First-principles data

| Formula | Space group | Case | Functional | Remark | Result | observed |
|---|---|---|---|---|---|---|
| Fe5Mo3 | #229 | - | PBE | - | theoretical bandgap energy 0.00 eV | - |
| MnFe2Ni9 | #123 | +1.5% biaxial strain in the (001) plane | PBEsol | - | mean atomic volume 10.8 Å³/atom | - |
| ZrS2 | P63/mmc | - | LDA | - | theoretical bandgap energy 0.00 eV | ZrS2 (C6, P-3m1): band gap = 1.68 eV (indirect) |
| half-Heusler MgPtSb | F-43m | - | PBEsol | without LO-TO splitting | highest optical phonon frequency at Γ 241 cm⁻¹ | - |
| As2Se3 | - | sheet, on the lattice of Sb2Se3 | HSE06@PBE | - | theoretical bandgap energy 0.75 eV | - |
| GeTaCSn | #156 | - | PBE | - | density of states N(E) averaged over approximately E_F ± 0.2 eV 0.497 states/eV per atom; mean carrier speed at the Fermi energy 4.473 10⁵ m/s | - |
| BiPO4 | #63 | - | PBEsol | - | maximum distance from P to its first-shell neighbors 1.560 Å | - |
| BaB2ZrO6 | #148 | -1% biaxial strain in the (0001) plane | PBEsol | - | a-axis length 5.118 Å; lattice parameter c 17.11 Å; volumetric mass density 4.444 g cm⁻³; average nearest-neighbor distance 1.582 Å; minimum first-shell distance around O 1.375 Å; maximum distance from O to its first-shell neighbors 1.375 Å | - |
| anatase-type ZrO2 | - | -3% biaxial strain in the (110) plane | PBEsol | - | mean atomic volume 13.9 Å³/atom | unstrained ZrO2 (P21/c): volume = 11.74 Å³/atom (diffraction) |
| Sb2S3 | #166 | -1% biaxial strain in the (0001) plane | PBE+D3(BJ) | - | mean atomic volume 23.4 Å³/atom | unstrained Sb2S3 (Pnma): volume = 24.16 Å³/atom (diffraction) |
| GeS | - | sheet, +2.4% uniaxial strain in its plane, at right angles to a shortest lattice vector | PBEsol | - | lowest optical-branch frequency at the BZ center (negative for an imaginary mode) 84.14 cm⁻¹ | - |
| Hf2ZrTiSi4 | #6 | +1.6% biaxial strain in the (010) plane | revPBE | - | theoretical bandgap energy 0.00 eV | - |
| NbTiN2 | #123 | +2% biaxial strain in the (100) plane | rev-vdW-DF2 | - | density of states N(E) averaged over approximately E_F ± 0.2 eV 0.480 states/eV per atom; mean carrier speed at the Fermi energy 7.492 10⁵ m/s; strain energy per atom 13.90 meV atom⁻¹; avg. in-plane stress (+ = tension) 10.92 GPa | - |
| PbTiO3 | P4mm | +2.4% biaxial strain in the (100) plane | LDA | - | mean atomic volume 12.4 Å³/atom | unstrained PbTiO3 (P4mm): volume = 12.67 Å³/atom (158 K, diffraction) |
| Ba2NbSnO6 | P4/mmm | at 10 GPa | PBE | - | relative change in volume ΔV/V_0 -7.972 % | - |
| LaYO3 | #164 | +3.6% biaxial strain in the (0001) plane, other dimensions held | LDA | - | average nearest-neighbor distance 2.362 Å; minimum first-shell distance around O 2.240 Å; maximum distance from O to its first-shell neighbors 2.911 Å | - |
| Ti2Fe4SnC | P4/mmm | - | RPBE | - | theoretical bandgap energy 0.00 eV | - |
| TiCr3O6 | #146 | +4.5% shear strain between [1-100] and [0001] | LDA | - | density of states N(E) averaged over approximately E_F ± 0.2 eV 0.413 states/eV per atom; spin polarisation near the Fermi level -83.79 %; maximum spin magnetic moment on a single atom 2.945 μ_B | - |
| La4FeCo3Si4 | #121 | - | PW91 | doubtful: it includes the strain energy of another functional's geometry | formation enthalpy -0.61 eV per atom | - |
| Fe3CoPt3Ni5 | Pmm2 | +1% biaxial strain in the (001) plane | PBEsol | - | magnetic moment per atom 1.21 μB/atom | - |
| Hf5Co4Ni | #123 | +2% biaxial strain in the (001) plane | PBEsol | - | mean atomic volume 15.3 Å³/atom | - |
| ScAl2N3 | #156 | +1% biaxial strain in the (0001) plane | AM05 | - | mean atomic volume 12.0 Å³/atom | - |
| zinc-blende Si0.5Ge0.5 | - | - | r2SCAN | doubtful: it includes the strain energy of another functional's geometry | formation enthalpy 0.03 eV per atom | - |
| CSi5 | #156 | - | PET-OMAD-S (machine-learned potential) | - | formation enthalpy 0.24 eV per atom | - |
| rutile TiO2 | - | +0.75% uniaxial strain along [001] | r2SCAN | doubtful: it includes the strain energy of another functional's geometry | strain energy per atom -0.208 meV atom⁻¹ | - |
| Pb2GaNbO6 | #123 | - | mBJ | doubtful | CBM effective mass 0.54 mₑ | - |
| hcp Zn | - | +2% uniaxial strain along [0001], other dimensions held | LDA | doubtful | mean carrier speed at the Fermi energy 14.56 10⁵ m/s | - |
| La2PbTiO6 | #148 | - | MACE-MPA-0+D3(BJ) (machine-learned potential) | - | elastic constant C44 27.23 GPa; Poisson's ratio (Voigt–Reuss–Hill average) 0.347; polycrystalline longitudinal sound velocity 4.726 km/s; transverse wave speed c_T in a polycrystalline solid 2.290 km/s; Debye temperature Θ_D from the average sound velocity 311.3 K | - |
| B4NP2As | #38 | at 8 GPa | PBEsol | - | maximum distance from As to its first-shell neighbors 2.005 Å; relative change in volume ΔV/V_0 -4.080 % | - |
| Hf3MoNb2N6 | #164 | - | MACE-MPA-0 (machine-learned potential) | without LO-TO splitting | highest optical phonon frequency at Γ 497 cm⁻¹ | - |
| ordered TiS1.5Se0.5 | - | 2D slab, +2% uniaxial strain along a shortest lattice vector | r2SCAN | - | E_vac − E_CBM 5.86 eV | - |
| Al8NAs4Sb3 | #156 | at 0.5 GPa | PBEsol | - | mean atomic volume 23.3 Å³/atom | - |